Computed values

According to evGW0, monoclinic sodium digermanate (#14) has a theoretical E_gap of 6.8 eV. At the HSE06 level, monoclinic cobalt pyrovanadate (#14) shows a theoretical E_gap of 3.3 eV. According to r²SCAN+rVV10, hexagonal BiCo3C9O9 (#186) has a theoretical E_gap of 2.2 eV. At the r2SCAN level, cubic Li15Au4 (#220) shows a theoretical E_gap of 0.0 eV. According to HSE06, cubic In4GeTe3Se (#205) has a theoretical E_gap of 1.3 eV. At the HSE06 level, monoclinic K5Li5Tl2Ba5Zn6GeF36 (#8) shows a theoretical E_gap of 4.9 eV. At the HSE06 level, GaAl3O6 (P21) shows a theoretical E_gap of 6.3 eV. Measurements on GaAl3O6 (alloy, R-3c) find a band gap of 7.88 eV (film, XPS energy-loss onset). According to HSE06, orthorhombic Cs3BC7 (#20) has a theoretical E_gap of 0.0 eV. According to HSEsol, trigonal Ba23HgSb8(BO3)8 (#156) has a theoretical E_gap of 1.3 eV. According to HSE06, tetragonal SrCe2O4 (#122) has a theoretical E_gap of 3.5 eV. According to r²SCAN+rVV10, scheelite strontium tungstate has a theoretical E_gap of 4.9 eV. At the r2SCAN level, tetragonal Ca3YRu4Ge2Si2 (#99) shows a theoretical E_gap of 0.0 eV. According to HSE06, triclinic rhenium ditelluride (#2) has a theoretical E_gap of 0.9 eV. At the HSE06 level, rhombohedral LuIn3O6 (#155) shows a theoretical E_gap of 3.0 eV. At the HSE06 level, SiC (Aem2) shows a theoretical E_gap of 3.2 eV. Experiment gives SiC (4H, P63mc) a band gap of 3.23 eV (approximate). According to HSE06, Pb2MgCdTe2O12 (P-3) has a theoretical E_gap of 2.6 eV. At the r2SCAN level, tetragonal Ba2SnAs4 (#122) shows a theoretical E_gap of 0.7 eV. According to HSE06, monoclinic lithium bicarbonate (#4) has a theoretical E_gap of 7.9 eV. At the DD-r²SCANH with spin-orbit coupling level, LiTlCd2Te4 (I-42m) shows a theoretical E_gap of 1.3 eV. According to HSE06, trigonal CsScHf3Te2S6 (#164) has a theoretical E_gap of 1.2 eV. According to HSE06, La2BeGeO6 (Fm-3m) has a theoretical E_gap of 5.0 eV. According to HSE06, P3O6N (P-62c) has a theoretical E_gap of 6.0 eV. At the HSE06 level, La4Gd12Al16O47 (Pm) shows a theoretical E_gap of 2.9 eV. According to HSE06+D3, tetragonal cadmium diarsenide (#98) has a theoretical E_gap of 0.9 eV. As measured, CdAs2 (I4122) has a band gap of 1.0 eV (approximate value, crystalline). According to HSE06, triclinic Li3InO3 (#1) has a theoretical E_gap of 4.8 eV. According to r2SCAN, PbHf7O15 (P21) has a theoretical E_gap of 3.2 eV. According to PBEsol, RbHf3TiN5 (R3m) has a theoretical E_gap of 0.0 eV. According to r2SCAN, hexagonal Ti5C4As (#194) has a theoretical E_gap of 0.0 eV. At the r²SCAN+rVV10 level, LiTaO2 (P63/mmc) shows a theoretical E_gap of 2.1 eV. At the HSE06 level, triclinic ordered Na0.5Li2.5Ga3.5Al0.5SbTe6 (#1) shows a theoretical E_gap of 1.9 eV. According to HSE06, Ba3AgRu2O9 (P63/mmc) has a theoretical E_gap of 0.0 eV. According to DD-r²SCANH with spin-orbit coupling, LaCuTe2 (P21/c) has a theoretical E_gap of 1.0 eV.